Computed values

LDA+U gives VClBr3 (Pmn21) (P = 1 GPa) a magnetic moment of 0.20 μB/atom.
r2SCAN+D4 predicts that 3R-CuAlO2 (under uniaxial strain of -0.8% in the [11-20] direction) has an energy relative to the unstrained cell of 0.594 meV/atom and a uniaxial stress, positive in tension of -2.443 GPa.
DFT-HSE06 gives Rb2PtC2 (P-3m1) a density of 4.850 g/cm³, a mean distance to the nearest neighbour of 2.174 Å, a lattice constant a of 5.435 Å, a lattice constant c of 5.220 Å and a mean distance from the Rb site to its 9 nearest neighbours of 3.418 Å. In the lab, Rb2PtC2 (P-3m1) shows a = 5.369, c = 5.224 Å (diffraction).
MACE-MPA-0 (machine-learned potential) predicts that wolframite-type NiMoO4 (biaxial ε∥ = +2%, (010) plane) (remark: not the ground state) has a volume of 11.4 Å³/atom.